DFT results

Experiment gives HfPt (Pm-3m) a = 3.23 Å (diffraction). DFT (PBEsol) predicts that CsCl-type HfPt has a lattice constant a of 3.295 Å, a ρ_calc of 17.34 g/cm^3 and an average nearest-neighbour interatomic distance of 2.854 Å. DFT (PBE) gives ordered Cd0.2Hg0.8Te (space group I-4m2, #119) a lattice constant a of 4.718 Å, a lattice parameter c of 33.04 Å, a ρ_calc of 7.011 g/cm^3 and an average nearest-neighbour interatomic distance of 2.878 Å.